Calculated properties

Calculations on a sheet of Mo3Se5S (+0.75% biaxial strain in its plane) with PW91 (remark: doubtful) yield a valence band maximum below the vacuum level of 5.61 eV.
Calculations on BaMnPBi in I4/mmm (-4.5% [001] uniaxial strain) with PBE (remark: not the ground state) yield a unit cell dimension a of 4.441 Å, a unit-cell edge length c of 22.06 Å, a density of 6.599 g cm⁻³, an avg. NN distance r_NN of 2.875 Å, a shortest center-to-vertex distance in the P coordination polyhedron of 2.448 Å and a longest P–X distance (X = first-shell neighbor) of 2.448 Å.
With GFN1-xTB (tight binding), we obtain for Si5C4Ge in R3m (at 2.5 GPa) a theoretical electronic band gap of 0.00 eV.
Calculations on PdSeS in Pca2_1 ((010)-plane biaxial strain: -1.5%) with rev-vdW-DF2 yield an atomic volume of 20.4 A^3/atom.
Calculations on SbSe3 in P4/mmm with PBE (remark: without LO-TO splitting) yield a highest phonon wavenumber at q = 0 (without LO–TO splitting) of 113 1/cm.
With RPBE, we obtain for sodium peroxide in P4_2/mmc an atomic volume of 17.6 A^3/atom. Measurements on NaO (P-62m) find a volume of 12.40 Å³/atom (diffraction).
Calculations on the indium scandium oxide In3ScO6 in R32 with LDA (remark: doubtful: it includes the strain energy of another functional's geometry) yield an energy per atom referenced to the R3 atomic arrangement of -0.431 meV/atom.
With rigid-ion Morse (force field), we obtain for the barium titanium tin oxide Ba2TiSnO6 in P4/mmm ((001)-plane biaxial strain: -0.75%) an atomic volume of 13.3 A^3/atom.
Calculations on Co2NiB in Pnma with PBE yield a net magnetic moment μ of 0.64 Bohr magnetons per atom.
Calculations on copper iron tin sulfide in I-42m with r2SCAN yield a largest local magnetic moment (spin contribution) of 3.245 Bohr magnetons.
Calculations on BeZnSeTe in P3m1 with PBE yield an atomic volume of 23.3 A^3/atom.
Calculations on Ti2Si3C5 in P3m1 (+2.4% [1-100] uniaxial strain) with PBE yield an elastic strain energy of 6.270 meV/atom and a uniaxial normal stress (compression negative) of 7.363 GPa.